First-principles data

| crystal | symmetry | system | theory | remark | result | measured |
|---|---|---|---|---|---|---|
| TiCo5S6 | P-31m | - | PET-OMat-S (machine-learned potential) | doubtful: the cell and its end members may not have kept one structure | enthalpy of mixing ΔH_mix from the P63/mmc end members TiS and CoS 25.14 meV per atom | - |
| Au2ZnSnSeTe3 | Cm | - | PBEsol | - | average DOS within approximately ±0.2 eV of the Fermi level 0.208 states/eV per atom; Hill shear modulus 14.57 GPa; Hill-averaged Young's modulus 40.12 GPa; Poisson's ratio (Voigt–Reuss–Hill average) 0.376; polycrystalline longitudinal elastic wave velocity v_l 3.170 km s⁻¹; speed of sound (shear waves, polycrystal) 1.411 km s⁻¹ | - |
| Y2Ni2GeSi | P-6m2 | - | r2SCAN | doubtful: it relaxed to a cell whose proportions differ from the given one's by over 8% | average DOS within approximately ±0.2 eV of the Fermi level 0.901 states/eV per atom; Hill shear modulus 43.16 GPa; Hill-averaged Young's modulus 114.3 GPa; C11 189.6 GPa; C12 103.6 GPa; C13 82.04 GPa | - |
| RhCu4Al5 | P4/mmm, No. 123 | - | PET-OMat-S (machine-learned potential) | - | cell volume per atom 13.3 Å³/atom | - |
| RbVCl3 | P63/mmc, No. 194 | lattice parameters set to CsVCl3 values | HSE06 | - | average nearest-neighbour interatomic distance 2.741 Å; Rb-site bond length averaged over the 12 nearest neighbours 3.783 Å | - |
| AgLi2AsS4 | I-42m, No. 121 | - | HSE06 | - | calculated minimum direct band gap 2.960 eV | - |
| Li2LuBiTe4 | P2/m, No. 10 | - | AM05 | - | m_h* (harmonic average over directions) 0.267 mₑ | - |
| La2PtO2 | I4/mmm, No. 139 | - | LDA (VWN) | - | m_h* (harmonic average over directions) 0.361 mₑ | - |
| YScCuAg | F-43m, No. 216 | lattice parameters set to YScAuAg values | r2SCAN | - | average DOS within approximately ±0.2 eV of the Fermi level 0.644 states/eV per atom; average v_F 4.957 10⁵ m/s; polarization-averaged intraband plasma energy 4.747 eV; direction-averaged ρλ 12.07 10⁻¹⁶ Ω m² | - |
| Ti2V4CN5 | P3m1 | - | PET-OMat-S (machine-learned potential) | - | ΔE_f -1.11 eV/atom | - |
| HfZr2TiN4 | Pmmm, No. 47 | - | HSE06 | - | calculated E_g 0.00 eV | - |
| TiRh7 | Fm-3m, No. 225 | - | PBEsol | - | ΔE_f -0.34 eV/atom | - |
| ordered Mg0.8Zn0.2Te | I-4m2, No. 119 | - | PBEsol | - | total (electronic + ionic) dielectric constant 8.6 | - |
| TiRhCu2 | I4/mmm, No. 139 | - | HISS+SOC | - | average DOS within approximately ±0.2 eV of the Fermi level 0.294 states/eV per atom; average v_F 5.335 10⁵ m/s | - |
| TaVSi2P2 | P4mm | - | PET-OMat-S (machine-learned potential) | - | K_0 171 GPa | - |
| silver gallium telluride (AgGaTe2) | P-4m2, No. 115 | - | B1WC | - | calculated minimum direct band gap 0.526 eV | AgGaTe2 (chalcopyrite, I-42d): band gap = 1.32 eV (298 K, direct) |
| MgAg2SnSe4 | P-42m | +3% uniaxial strain along [001], other dimensions held | PET-MAD-S 1.6 (machine-learned potential) | without LO-TO splitting | top zone-centre optical mode 286 1/cm | - |
| Ca2PdAuP2 | Amm2, No. 38 | - | PET-OMat-S (machine-learned potential) | - | cell volume per atom 20.8 Å³/atom | - |
| Sr3MgO | Pm-3m, No. 221 | - | AM05 | - | lowest zone-centre optic mode frequency (negative when imaginary) 91.68 1/cm | - |
| RuGa2 | Fddd, No. 70 | (100) biaxial strain, ε = +1% | PBEsol | - | cell volume per atom 14.0 Å³/atom | - |
| CaY3 | P-6m2 | - | HSE12s | - | calculated E_g 0.00 eV | - |
| LaZnHfAs3 | P21/m, No. 11 | - | r²SCAN+D3(BJ)-ATM | - | ΔE_f -1.11 eV/atom | - |
| CsGaS2-mC16 | - | - | MACE-MPA-0 (machine-learned potential) | - | cell volume per atom 33.1 Å³/atom | volume = 30.83 Å³/atom (diffraction) |
| Ge7C | Amm2 | +1.6% biaxial strain in the (001) plane | SOGGA | - | average DOS within approximately ±0.2 eV of the Fermi level 0.148 states/eV per atom; strain-induced change in total energy 3.689 meV per atom; mean in-plane stress (negative in compression) 1.923 GPa | - |